{"compound": "InCsBr3", "space_group": "Imm2, #44", "system": "-3% isotropic strain within the (001) plane", "method": "r2SCAN+rVV10", "calculated smallest valence-to-conduction band gap at the same k-point [eV]": 3.039}
{"compound": "Mo2W2Ta", "space_group": "I4/mmm, #139", "method": "GGA-PBEsol", "heat of formation [eV atom⁻¹]": -0.1}
{"compound": "WBaF6", "space_group": "Fm-3m, #225", "method": "r²SCAN", "atomic volume [Å³ per atom]": 24}
{"compound": "Cu2MgSiS4", "space_group": "I-42m, #121", "system": "+0.75% isotropic strain within the (001) plane", "method": "mBEEF", "calculated energy band gap [eV]": 2.3, "lab value": "unstrained Cu2MgSiS4 (Pmn21): band gap = 3.2 eV (powder, UV/Vis/NIR diffuse reflectance)"}
{"compound": "Pt", "space_group": "Im-3m", "method": "LDA", "D(E) averaged from about 0.2 eV below to about 0.2 eV above E_F [states/eV per atom]": 0.941, "mean Fermi speed [10⁵ m/s]": 6.900, "E − E_fcc [meV per atom]": 119.0}
{"compound": "B2 MnNi", "method": "PBEsol+DMFT", "largest persistent d-electron local moment in the paramagnet [Bohr magnetons]": 3.639, "maximum equal-time d-shell moment [Bohr magnetons]": 3.770}
{"compound": "SrN3F", "space_group": "P21/m, #11", "method": "HSE", "calculated smallest valence-to-conduction band gap at the same k-point [eV]": 5.975}
{"compound": "NiCo2Si3", "space_group": "C2/m, #12", "method": "PET-OMat-S (machine-learned potential)", "minimum optical phonon frequency ω_min at the Γ point (imaginary modes negative) [cm⁻¹]": 177.6}
{"compound": "AlClIBr", "space_group": "P1, #1", "method": "r2SCAN0", "calculated energy band gap [eV]": 5.3}
{"compound": "1T-HfSe2", "system": "-1% [11-20] uniaxial strain", "method": "r2SCAN+D3(BJ)", "minimum optical phonon frequency ω_min at the Γ point (imaginary modes negative) [cm⁻¹]": 106.0, "orientation-averaged phonon thermal conductivity at room temperature [W m⁻¹ K⁻¹]": 8.731, "lattice thermal conductivity perpendicular to the c axis at room temperature [W m⁻¹ K⁻¹]": 12.03, "c-axis κ_lat at room temperature [W m⁻¹ K⁻¹]": 2.138, "κ_l,avg (300 K, no isotope scattering) [W m⁻¹ K⁻¹]": 8.826}
{"compound": "HfGeO4", "space_group": "I41/a, #88", "method": "TASK", "calculated smallest valence-to-conduction band gap at the same k-point [eV]": 5.927}
{"compound": "Mg2Cd3ZnTe6", "space_group": "C222", "method": "LDA", "effective mass of electrons [m0]": 0.09}
{"compound": "KRb2TlCl6", "space_group": "R-3", "method": "LDA", "calculated smallest valence-to-conduction band gap at the same k-point [eV]": 2.635}
{"compound": "Sr3BaAsGe3", "space_group": "Pmm2, #25", "method": "MS-PBEl", "D(E) averaged from about 0.2 eV below to about 0.2 eV above E_F [states/eV per atom]": 0.511}
{"compound": "Hf2Si", "space_group": "I4/mcm, #140", "system": "+2.4% isotropic strain within the (001) plane", "method": "r²SCAN", "unit-cell parameter a [Å]": 6.717, "lattice constant c [Å]": 5.108, "density [g/cc]": 11.10, "avg. NN distance r_NN [Å]": 2.744, "distance from hafnium to the closest atom in its first coordination shell [Å]": 2.840, "maximum first-shell Hf–neighbour separation r_max [Å]": 3.587, "lab value": "unstrained Hf2Si (I4/mcm): density = 11.685 g/cm³ (X-ray); unstrained Hf2Si (tetragonal, I4/mcm): a = 6.48, c = 5.21 Å"}
{"compound": "XeF2", "space_group": "I4/mmm", "method": "SevenNet-0+D3(BJ) (machine-learned potential)", "remark": "without LO-TO splitting", "ω_max(Γ) [cm⁻¹]": 500}
{"compound": "HfZr3F8", "space_group": "R3m", "method": "HSE06+D3", "minimum optical phonon frequency ω_min at the Γ point (imaginary modes negative) [cm⁻¹]": 141.7}
{"compound": "Zn2LaSi2", "space_group": "P4/mmm", "method": "LDA", "D(E) averaged from about 0.2 eV below to about 0.2 eV above E_F [states/eV per atom]": 0.333}
{"compound": "GaRhIrSc", "space_group": "F-43m, #216", "method": "HSE", "remark": "without LO-TO splitting", "ω_max(Γ) [cm⁻¹]": 286}
{"compound": "CuTa", "space_group": "P-6m2, #187", "system": "in the unit cell of TaAl", "method": "r2SCAN+D3(BJ)-ATM", "D(E) averaged from about 0.2 eV below to about 0.2 eV above E_F [states/eV per atom]": 0.604, "mean Fermi speed [10⁵ m/s]": 4.314, "polarization-averaged intraband plasma energy [eV]": 4.481, "ħω_p,ab [eV]": 4.529, "Drude plasma frequency for light polarized along c [eV]": 4.382, "ρ × λ (directional average) [10⁻¹⁶ Ω m²]": 12.26}
{"compound": "Gd3MgO", "space_group": "Pm-3m, #221", "method": "MACE-MPA-0 (machine-learned potential)", "remark": "not the ground state; without LO-TO splitting", "ω_max(Γ) [cm⁻¹]": 309}
{"compound": "Al2Ni3Ta", "space_group": "P4/mmm, #123", "system": "in the unit cell of TaIr3Al2", "method": "revTPSS", "D(E) averaged from about 0.2 eV below to about 0.2 eV above E_F [states/eV per atom]": 0.824}
{"compound": "Sc3In3GaN7", "space_group": "R3m", "method": "GGA-PBEsol", "Θ_D (elastic) [K]": 619.5}
{"compound": "ScAuO2", "space_group": "R-3m", "method": "GGA-PBEsol", "hole effective mass m_h* harmonically averaged over directions [m0]": 0.349, "Voigt–Reuss–Hill shear modulus [GPa]": 43.34, "E_VRH [GPa]": 118.6, "elastic constant C11 [GPa]": 209.4, "elastic constant C12 [GPa]": 76.37}